Computed values

[DFT (LDA)] MgCuAl2, slab model of the (001) surface, about 7 Å thick, with Tl for the outermost Al (remark: doubtful): near-Fermi-level density of states (DOS, window half-width ≈ 0.2 eV) = 0.425 states/eV per atom
[optB88-vdW] Ti2ZrTaGe4Si4 (space group C222): atomic volume = 16.3 Å^3/atom
[DFT (r2SCAN)] Ba2SrCaTi4O12 (space group I4/mmm, No. 139): formation energy from the elements = -3.41 eV/atom
[DFT-PBE] LiNbO3-type MnTiO3 (remark: not the ground state): largest atomic spin magnetic moment = 3.987 μB [lab value: ordered moment 3.9 μB (for Mn, at 2 K, by neutron diffraction)]
[revTPSS] Sr4Ca4Sn3Ge (space group Pm, No. 6) (remark: doubtful: it includes the strain energy of another functional's geometry): formation energy from the elements = -0.71 eV/atom
[DFT (r2SCAN)] MgCd2O3 (space group Cm, No. 8): formation energy from the elements = -1.73 eV/atom
[PET-MAD-S 1.6 (machine-learned potential)] HfSTe, 2D sheet: frequency of the highest optical mode at Γ in the computed cell = 284.7 cm^-1
[DFT-PBEsol] Sn4Si3Ge5 (space group Cm, No. 8): near-Fermi-level density of states (DOS, window half-width ≈ 0.4 eV) = 0.079 states/eV per atom, ΔH_mix relative to SnSi2 (Cm) and SnGe2 (Cm) = 7.588 meV atom⁻¹
[DFT-PBE] CaAg3 (space group Pm-3m, No. 221): formation energy from the elements = -0.15 eV/atom
[DFT (LDA)] ordered W0.25Mo0.75Se2 (space group P-6m2, No. 187), neutral interstitial O (O_i), 36-atom cell, from the pure elements (remark: doubtful: it includes the strain energy of another functional's geometry): formation energy = -0.16 eV
[DFT (r2SCAN)] KSbO3 (space group R-3, No. 148): atomic volume = 15.4 Å^3/atom [lab value: volume 15.11 Å³/atom (diffraction)]
[WC] ZrN (space group P6_3/mmc, No. 194): near-Fermi-level density of states (DOS, window half-width ≈ 0.2 eV) = 0.272 states/eV per atom
[PET-MAD-S 1.6 (machine-learned potential)] In2Al2Se5S (space group C2): atomic volume = 22.5 Å^3/atom
[DFT-PBE] ordered Si3.5Ge2.5C (space group R3m, No. 160), As dopant on a Ge site (As_Ge) (site 4 of 5), 1 in 15 (remark: doubtful: the cells may differ in a second way, such as a distortion that only some of them made, so their differences needn't come from the stated change): cell parameter a = 3.783 Å, c-axis lattice parameter = 64.39 Å, average distance from the dopant site to its 4 nearest neighbors = 2.397 Å, change in average atomic volume = 2.090 %
[SevenNet-l3i5 (machine-learned potential)] HfSnGeSiO8 (space group C2, No. 5): atomic volume = 10.4 Å^3/atom
[DFT-PBE] RuPtGeSi (space group P2_1, No. 4), (001) surface plane, 14.7 Å film: work function φ = 4.38 eV